Calculated properties

compound	symmetry	system	theory	remark	result	observed
AlCo2Sc	Fm-3m	fixed ScCo2Sn cell	DFT-r2SCAN	-	calculated band-gap energy 0.00 eV	-
Li2RbSbBr6	R-3	+1.6% equibiaxial strain in (0001)	DSH	-	calculated minimum direct band gap 4.987 eV	-
Hg4ZnMgS5Se	Cm	-	DFT-r2SCAN	-	conduction-band effective mass 0.08 m₀	-
CuAuTe2	P3m1	-	optB88-vdW	-	near-Fermi-level density of states (DOS, window half-width ≈ 0.2 eV) 0.768 states/eV per atom; average band velocity magnitude at EF 4.922 10⁵ m/s	-
CuNi2Ti	I-4m2	-	r²SCAN+rVV10	-	near-Fermi-level density of states (DOS, window half-width ≈ 0.2 eV) 0.343 states/eV per atom; average band velocity magnitude at EF 4.465 10⁵ m/s	-
cooperite (PtS)	-	-	DFT-r2SCAN	-	length of lattice vector a 3.496 Å; c-axis lattice parameter 6.111 Å; ρ_calc 10.10 g/cc; mean nearest-neighbour distance 2.322 Å; average distance d_avg from S to the 4 nearest atoms 2.322 Å	a = 3.48, c = 6.11 Å (tetragonal, X-ray diffraction), density = 10.06 g/cm³
PdLi5	P-62m	-	SCAN+rVV10	-	V/N 15.8 Å^3/atom	-
Li2RbO3	Imm2	-	DFT-PBEsol	-	hole effective mass (harmonic mean over directions) 2.710 m₀; frequency of the highest optical mode at Γ in the computed cell 937.7 1/cm	-
SnGaIr2Sr2	P4mm	-	DFT-PBEsol	-	minimum optical phonon frequency ω_min at the Γ point (imaginary modes negative) 81.06 1/cm; ab-plane electron-phonon resistivity at 300 K 52.08 μΩ cm; ρc (phonon-limited, 300 K) 49.68 μΩ cm; EPC constant λ 0.366; electronic MFP λe (T = 300 K) 4.861 nm	-
Cd2SrF6	P-31m	-	vdW-DF3-opt2	-	conduction-band effective mass 0.54 m₀	-
NiCoIn2Sb2	R3m	-	PBEsol+DMFT	-	maximum dynamically screened moment of a d shell in the paramagnetic state 0.119 μB; instantaneous d-shell moment (maximum over sites) 1.351 μB; quasiparticle mass renormalization 1.235	-
ordered Ba0.75Sr0.25GaSi	P-6m2	-	GAM	-	formation energy from the elements -0.17 eV/atom	-
Au2AgZn	P4/mmm	at 8 GPa	PET-OMAD-S (machine-learned potential)	-	V/N 15.2 Å^3/atom	-
MgB2C2	Pnnm	-	r²SCAN+D3(BJ)-ATM	-	V/N 9.1 Å^3/atom	-
ordered Mg0.5Cd0.5S0.5Te0.5	P3m1	-	DFT-PBEsol	doubtful	ε(0) 9.4	-
palmierite-type Ba3Nb2O8	R-3m	-	DD-r²SCANH+SOC	-	calculated band-gap energy 7.51 eV	-
Ga3In3SeS2Te3	P1	-	MACE-MPA-0+D3(BJ) (machine-learned potential)	without LO-TO splitting	highest-frequency Γ mode without LO–TO splitting 263 1/cm	-
Ag2CaSiSe4	I222	-	HISS	-	hole effective mass (harmonic mean over directions) 0.324 m₀; G_VRH 11.24 GPa; VRH Young's modulus 30.46 GPa; νH 0.355; longitudinal sound velocity vl (polycrystalline) 3.144 km s⁻¹; polycrystalline shear wave velocity 1.492 km s⁻¹	-
MnTa3S8	R-3m	-	rVV10	-	calculated band-gap energy 0.00 eV	-
alpha-SrSiO3	C2/c	+2.4% biaxial strain in the (001) plane	r²SCAN+D3(BJ)	-	ε∞ (isotropic average) 2.605; long-wavelength index of refraction (isotropic average) 1.614	unstrained SrSiO3 (C2/c): refractive index = 1.634 (at 656 nm, greatest principal value, immersion method)
Mg2LaBa	P4/mmm	-	DFT (LDA)	-	formation energy from the elements -0.02 eV/atom	-
Hf2ZrN2	R3m	-	DFT-PBEsol	-	ρλ figure of merit for basal-plane transport 18.67 10⁻¹⁶ Ω m²; ρλ along the c-axis 11.68 10⁻¹⁶ Ω m²; νH 0.400; longitudinal sound velocity vl (polycrystalline) 4.760 km s⁻¹; polycrystalline shear wave velocity 1.943 km s⁻¹; Debye temperature ΘD from the average sound velocity 272.7 K	-
HfAl2N	Immm	-	DFT-r2SCAN	without LO-TO splitting	highest-frequency Γ mode without LO–TO splitting 470 1/cm	-
ZrY2P3	I4/mmm	-	MACE-MPA-0 (machine-learned potential)	-	bulk modulus B0 104 GPa	-